Simulation summary

## BaCuSeF (space group P4/nmm, no. 129)
optB88-vdW results
lattice constant a: 4.250 Å
lattice constant c: 9.109 Å
expt.: a = 4.239, c = 9.122 Å

## B6O (space group R-3m)
HSEsol results
bulk modulus: 245 GPa
expt.: bulk modulus 223 GPa (ceramic, 298 K, with <1% boron, extrapolated to zero porosity)

## CsInTe2 (cesium indium telluride) (space group C2/c, no. 15)
DFT (PBEsol) results
volume: 42 Å³ per atom
expt.: volume 42.56 Å³/atom (293 K, diffraction)

## BeTe (space group F-43m)
hybrid DFT (HSE06) results
lattice constant a: 5.629 Å
expt.: a = 5.626 Å (sphalerite, 298 K)

## full-Heusler Co2MnSn
r2SCANh results
lattice constant a: 6.088 Å
expt.: a = 5.989 Å (L2_1 (Heusler))

## TbFeO3 (terbium iron oxide) (space group Pnma, no. 62)
DFT (PBEsol) results
lattice constant a: 5.616 Å
lattice constant b: 7.521 Å
lattice constant c: 5.225 Å
expt.: a = 5.598, b = 7.642, c = 5.329 Å (powder XRD, on the paper's own axes)

## GdB6 (gadolinium boride) (space group Pm-3m, no. 221)
r2SCAN0 results
elastic constant C33: 503 GPa
elastic constant C44: 60.3 GPa
elastic constant C66: 60.3 GPa
expt.: C44 42 GPa (single crystal, 200 K, ultrasonic)

## NaMgF3 (space group Pnma)
HSEsol results
energy of formation: -3.4 eV per atom
expt.: formation enthalpy -1716 kJ/mol (298 K)